DFT results

* indium in I4/mmm: PBEsol+SOC volume 25.5 Å³ per atom; vs experiment: volume 26.14 Å³/atom (diffraction)
* NiCoFe2 in P2/m, +1% uniaxial deformation along [010]: PET-OMat-S (machine-learned potential) volume 11.4 Å³ per atom
* AgIn2 in R-3m: r2SCAN+rVV10 volume 22.3 Å³ per atom; vs experiment: AgIn2 (I4/mcm): volume 22.17 Å³/atom (diffraction)
* zinc silicon nitride in P3m1: PBE volume 10.8 Å³ per atom
* hexagonal perovskite cesium magnesium trichloride: PET-MAD-S 1.6+D3(BJ) (machine-learned potential) volume 27.6 Å³ per atom
* PdCdP4 in Pc: PET-MAD-S 1.6 (machine-learned potential) volume 18.3 Å³ per atom
* thallium hexachlorostannate in Fm-3m: MACE-MPA-0 (machine-learned potential) volume 29.7 Å³ per atom; vs experiment: volume 27.53 Å³/atom (diffraction)
* ordered Mg0.5Zn0.5O in P3m1, ordered P3m1 structure with 17% unlike-atom pairs: PBEsol volume 11.8 Å³ per atom